formula; symmetry; case; functional; V/N [Å³ per atom]; measured
orthorhombic Ca3TaN3; #63; -; optB88-vdW; 17.1; -
TiSnS4; P3m1; -1% biaxial strain in the (0001) plane; rVV10; 21.6; -
hexagonal Y3PdAl5; #189; -; SCAN+rVV10; 20.3; -
triclinic AgAuN4Te2; #2; -; LDA; 23.7; -
orthorhombic Cu2Ti; #63; -; HSE06; 13.3; -
monoclinic ordered Al0.5Ga1.5PBi; #5; -; PBEsol+D3(BJ); 24.6; -
Rb2NaInCl6; Fm-3m; -; PET-OMat-S+D3(BJ) (machine-learned potential); 28.5; -
tetragonal ordered Hf0.5Zr0.5ScGa2Sb2; #107; -; PBEsol; 21.1; -
cubic TiNH; #216; -; PBEsol; 8.3; -
orthorhombic NiAuIn; #74; uniaxial [010] strain of +1%; HSE06; 18.5; -
cubic Mg7Ga; #225; -; SOGGA; 21.4; -
orthorhombic barium magnesium tetrafluoride (BaMgF4); #63; -; PET-MAD-S 1.6 (machine-learned potential); 14.2; BaMgF4 (Cmc21): volume 14.50 Å³/atom (200 K, diffraction)
tetragonal CuSnAs2; #122; -; LDA; 23.0; -
trigonal ordered W0.5Mo0.5SiC2; #156; uniaxial [0001] strain of +1%; OFR2; 11.6; -
tetragonal sodium zinc arsenate (NaZnAsO4); #82; uniaxial [100] strain of -1%; LDA; 13.2; -
BeAg2TiSe4; I-4; -; PBEsol; 22.5; -